Simulation summary

When tetragonal O6RhSbSn (P4_2nm) is calculated with r2SCAN (remark: without LO-TO splitting), the highest phonon wavenumber at q = 0 (without LO–TO splitting) is 768 1/cm.
When LaCr4Al8 (I4/mmm) is calculated with r2SCAN (remark: without LO-TO splitting), the highest phonon wavenumber at q = 0 (without LO–TO splitting) is 368 1/cm.
When SrAg5 (P6/mmm) is calculated with r2SCAN (remark: without LO-TO splitting), the highest phonon wavenumber at q = 0 (without LO–TO splitting) is 183 1/cm.
We ran r2SCAN on tetragonal BaNd2O7Sc2 (P4_2/mnm) (remark: without LO-TO splitting) and found that its highest phonon wavenumber at q = 0 (without LO–TO splitting) is 711 1/cm.
We ran r2SCAN on Ca11(CN2)2N6 (P42/mnm) (remark: without LO-TO splitting) and found that its highest phonon wavenumber at q = 0 (without LO–TO splitting) is 2090 1/cm. Experiment gives it a highest zone-centre phonon of 2008 cm⁻¹ (powder, IR absorption).
When monoclinic Ag2AlMn2S6 (C2/m) is calculated with r2SCAN (remark: without LO-TO splitting), the highest phonon wavenumber at q = 0 (without LO–TO splitting) is 356 1/cm.
When monoclinic Ga2STe2 (Cc) is calculated with r2SCAN+rVV10 (remark: without LO-TO splitting), the highest phonon wavenumber at q = 0 (without LO–TO splitting) is 326 1/cm.
When AgCoF3 (R-3c) is calculated with r2SCAN+U (remark: without LO-TO splitting), the highest phonon wavenumber at q = 0 (without LO–TO splitting) is 502 1/cm.
When triclinic CaCr2F12 (P-1) is calculated with r2SCAN+U+rVV10 (remark: without LO-TO splitting), the highest phonon wavenumber at q = 0 (without LO–TO splitting) is 769 1/cm.
We ran r2SCAN on hexagonal MgNa2Sn (P6_3/mmc) (remark: without LO-TO splitting) and found that its highest phonon wavenumber at q = 0 (without LO–TO splitting) is 243 1/cm.
When Na2Tl2B10O17 (C2/c) is calculated with r2SCAN (remark: without LO-TO splitting), the highest phonon wavenumber at q = 0 (without LO–TO splitting) is 1490 1/cm.
We ran r2SCAN+U on Sr2CoTiO6 (Fm-3m) (remark: without LO-TO splitting) and found that its highest phonon wavenumber at q = 0 (without LO–TO splitting) is 792 1/cm.
We ran r2SCAN on Yb2Sn2O7 (Fd-3m) (remark: without LO-TO splitting) and found that its highest phonon wavenumber at q = 0 (without LO–TO splitting) is 757 1/cm.
We ran r2SCAN on tetragonal calcium zirconate (I4/mcm) (remark: has imaginary modes; without LO-TO splitting) and found that its highest phonon wavenumber at q = 0 (without LO–TO splitting) is 830 1/cm.
We ran r2SCAN on orthorhombic F7IPb4 (Cmcm) (remark: has imaginary modes; without LO-TO splitting) and found that its highest phonon wavenumber at q = 0 (without LO–TO splitting) is 368 1/cm.
We ran r2SCAN+rVV10 on tetragonal AlCu2GaTe4 (I-4) (remark: without LO-TO splitting) and found that its highest phonon wavenumber at q = 0 (without LO–TO splitting) is 308 1/cm.